1. RbPd2As2 (Cmcm): phonons alone in r2SCAN, at 300 K mean free path of electrons at 300 K in r2SCAN 5.8 nm
2. PbHfO3 (R-3c, no. 167): r2SCAN+rVV10 volume 13.8 Å³/atom; vs lab value: PbHfO3 (Pbam): volume = 14.10 Å³/atom (100 K, diffraction)
3. CdGa2I8 (P-3): HSE calculated least direct gap 2.15 eV
4. LiHgI (Cmcm): r2SCAN+rVV10, from the optical spectrum plasma energy of the free electrons 2.55 eV
5. InOBr (Pmmn, no. 59): r2SCAN+rVV10 with independent particles and r2SCAN+rVV10's gap, where absorption reaches 1 per μm (remark: by direct transitions alone, 0.27 eV above the indirect gap) photon energy at which absorption reaches 1 per μm 2.95 eV
6. Be4B2C (P-3m1): r²SCAN volume 6.9 Å³/atom
7. Y3InBr3 (Pm-3m, no. 221), element: Y: PBEsol, harmonic lowest optical phonon at Γ (negative if imaginary) by PBEsol 51 cm⁻¹, highest phonon at Γ without the LO shift by PBEsol 208 cm⁻¹, lowest phonon among the waves that double the cell (negative if imaginary) by PBEsol 38 cm⁻¹, most imaginary phonon (negative, or 0 if there is none) by PBEsol 0 cm⁻¹, top of the phonon spectrum by PBEsol 217 cm⁻¹, mean phonon frequency by PBEsol 115 cm⁻¹
8. CuBe2InTe4 (I-4, no. 82): PBEsol, harmonic lowest optical phonon at Γ (negative if imaginary) by PBEsol 59 cm⁻¹, highest phonon at Γ without the LO shift by PBEsol 483 cm⁻¹, lowest phonon among the waves that double the cell (negative if imaginary) by PBEsol 46 cm⁻¹, most imaginary phonon (negative, or 0 if there is none) by PBEsol 0 cm⁻¹, highest phonon by PBEsol 489 cm⁻¹, mean phonon frequency by PBEsol 196 cm⁻¹
9. Li2RhBi (F-43m, no. 216): a learned potential, Reuss's bound at 300 K, on a structure that the potential relaxed and DFT didn't Reuss bulk modulus at 300 K by a learned potential 73.8 GPa
10. CsNaAc2O4 (P3m1): r²SCAN volume 20.2 Å³/atom
11. BaGa3SCl3 (Pm-3m): HISS calculated band gap by HISS 1.33 eV, calculated excess of the least direct gap over the band gap by HISS 0.00 eV
12. RbAlF4 (P4/mmm, no. 123): r2SCAN+rVV10 static dielectric constant 6.3
13. Bi3O2SBr3 (P4mm, no. 99): r2SCAN+rVV10 formation energy -1.02 eV/atom
14. Y2Sc2Pb2C (I4/mmm, no. 139): r²SCAN formation energy -0.88 eV/atom
15. CsZnTaTe4 (I-4, no. 82): r²SCAN static dielectric constant 9.5
16. Sr2Rh2Ir3B4 (Fmmm, no. 69): linear response in r2SCAN electron-phonon coupling λ 0.34
17. Na6Li2Hg (P4mm, no. 99): r²SCAN density 2.14 g/cm³, energy above competing phases 26 meV/atom, cohesive energy 1.20 eV/atom, states at Fermi level 0.41 per eV per atom
18. Cs4Pb4Cl3F9 (P4mm, no. 99): HSE calculated band gap 4.32 eV
19. CsHgAlTe3 (C2/m, no. 12): r2SCAN+rVV10 density 5.47 g/cm³, energy above competing phases 56 meV/atom, cohesive energy 2.79 eV/atom
20. GaAsO4 (P2_1/c, no. 14): an independent-particle absorption spectrum (r2SCAN+rVV10, shifted to HSE06's gap) birefringence at 589 nm 0.066, refractive index at 589 nm 2.00, calculated height of the onset of absorption above the band gap 0.71 eV
21. Ba2PdAl7 (P4mm, no. 99): r²SCAN net magnetic moment 0.00 μB/atom
22. AlSbI5 (C2, no. 5): r2SCAN+rVV10 formation energy -0.53 eV/atom
23. Hg2Zn2(SO4)3 (C2): r2SCAN+rVV10 formation energy -1.40 eV/atom
24. Ba2HfO4 (Pnma, no. 62): r²SCAN density 5.73 g/cm³, energy above competing phases 167 meV/atom, cohesive energy 6.37 eV/atom